monoclinic Na2LaBiTe3S in Pm, monoclinic; OFR2; electron band mass 0.28 m_e
face-centered cubic Pd, -0.8% uniaxial strain along [111]; EAM (force field); mean atomic volume 14.7 Å³/atom; vs experiment: unstrained Pd (Fm-3m): volume 14.71 Å³/atom (diffraction)
cubic ScHf3N4 in Pm-3m, cubic; PBEsol+SOC; density of states within about 0.2 eV of the Fermi energy 0.271 states/eV per atom
trigonal CaPtWO6 in P312, trigonal; DFT (r2SCAN); calculated energy gap 2.35 eV
Y2Ir3Zn in R-3m; hybrid DFT (HSE06); mean atomic volume 17.7 Å³/atom
triclinic CsTaOBrCl3 in P1, triclinic; DD-r²SCANH; calculated energy gap 5.23 eV
orthorhombic BaZrO3 in C2221, orthorhombic, on the lattice of BaTiO3; DFT (r2SCAN); frequency of the lowest Γ-point optical mode (negative values denote imaginary frequencies) -102.3 1/cm; ε_∞ (isotropic average) 4.463; direction-averaged n(0) 2.113; vs experiment: unstrained BaZrO3 (Pm-3m): electronic permittivity 4
triclinic Mg4Cd2TeSe5 in P1, triclinic, -1% uniaxial strain along [001]; TPSSh; calculated E_g (direct) 2.572 eV
rhombohedral Rb3YBr6 in R-3, rhombohedral; DFT (LDA); enthalpy of formation -2.10 eV atom⁻¹
rhombohedral KHfTe2 in R3m, rhombohedral; hybrid DFT (HSE06); calculated energy gap 0.00 eV
CuCOBr in Pmn21; HSE06+D3; frequency of the lowest Γ-point optical mode (negative values denote imaginary frequencies) 46.17 1/cm
monoclinic RbK2InCl4 in P2/m, monoclinic; hybrid DFT (HSE06); enthalpy of formation -1.77 eV atom⁻¹
hexagonal BaPt2Zn3 in P6/mmm, hexagonal; DFT (r2SCAN); enthalpy of formation -0.60 eV atom⁻¹
VCuSe2 in P63mc; DFT (PBEsol); mean atomic volume 16.8 Å³/atom
tetragonal MgZnSi2N4 in I-4, tetragonal; DFT (PBEsol); enthalpy of formation -1.11 eV atom⁻¹
orthorhombic Ag2CdSiSe2Te2 in Fmm2, orthorhombic; hybrid DFT (HSE06); calculated E_g (direct) 1.027 eV
In4NPAs2 in R3m, +2% uniaxial strain along [1-100]; DFT (PBEsol); frequency of the lowest Γ-point optical mode (negative values denote imaginary frequencies) 32.84 1/cm
tetragonal Ti2AuZn in I4/mmm, tetragonal; PET-OMat-S (machine-learned potential); elastic tensor component C44 73.90 GPa; ν_H 0.364; longitudinal sound velocity v_l (polycrystalline) 4.143 km s⁻¹; polycrystalline shear wave velocity 1.914 km s⁻¹; Debye temperature from elastic constants 252.6 K
rhombohedral V2AlC in R-3m, rhombohedral; PET-OMAD-S (machine-learned potential) (remark: without LO-TO splitting); highest phonon wavenumber at q = 0 (without LO–TO splitting) 721 1/cm
monoclinic Be2Zn2TeSe3 in Pm, monoclinic, +2% biaxial strain in the (100) plane, other dimensions held; r²SCAN+SOC; elastic strain energy 8.162 meV atom⁻¹; mean in-plane stress σ_∥ (positive = tensile) 2.947 GPa
rhombohedral In2ScAl2N5 in R3m, rhombohedral, on the lattice of In2GaAl2N5; hybrid DFT (HSE06); calculated E_g (direct) 2.376 eV
trigonal LaScNi2Sn2 in P-3m1, trigonal, +0.75% shear strain between [11-20] and [0001]; DFT (r2SCAN); frequency of the lowest Γ-point optical mode (negative values denote imaginary frequencies) 89.71 1/cm
orthorhombic ReNi5 in Cmmm, orthorhombic; hybrid DFT (HSE06) (remark: without LO-TO splitting); highest phonon wavenumber at q = 0 (without LO–TO splitting) 282 1/cm
orthorhombic CsSnCl3 in Pnma, orthorhombic; rev-vdW-DF2; mean atomic volume 32.7 Å³/atom; vs experiment: CsSnCl3 (Pm-3m): volume 33.35 Å³/atom (diffraction)
tetragonal Ba2IrO4 in I4/mmm, tetragonal; hybrid DFT (HSE06); density of states within about 0.2 eV of the Fermi energy 0.394 states/eV per atom
wurtzite HgSe in P63mc, hexagonal; DFT (PBEsol); mean atomic volume 28.9 Å³/atom; vs experiment: HgSe (F-43m): volume 28.15 Å³/atom (diffraction)
monoclinic Rb2PdF2IBr in Pm, monoclinic; HLE16 (remark: doubtful); directional harmonic mean hole mass ⟨1/m_h*⟩⁻¹ 1.915 m_e
beta-SiC, +0.5% biaxial strain in the (111) plane; DFT (r2SCAN); lattice parameter a 4.368 angstrom; density 3.195 g/cm^3; mean nearest-neighbour distance 1.887 angstrom; shortest Si–neighbor distance in the first coordination shell 1.887 angstrom; longest center-to-vertex distance in the Si coordination polyhedron 1.893 angstrom; strain along the (111) plane normal -0.086 %; vs experiment: unstrained SiC (3C, F-43m): a = 4.36 Å (300 K), density 3.211 g/cm³
orthorhombic GaAl2As3 in C2221, orthorhombic, on the lattice of GaAl2P3; GW (G₀W₀@r²SCAN); calculated energy gap 1.88 eV
HfCo2Ag in P4/mmm; r²SCAN+rVV10; total magnetic moment per atom 0.22 μ_B/atom
hexagonal ZrTiN2 in P-6m2, hexagonal; DFT (r2SCAN); enthalpy of formation -1.80 eV atom⁻¹
cubic RbNa2Bi in Fm-3m, cubic; r²SCAN+D3(BJ); enthalpy of formation -0.53 eV atom⁻¹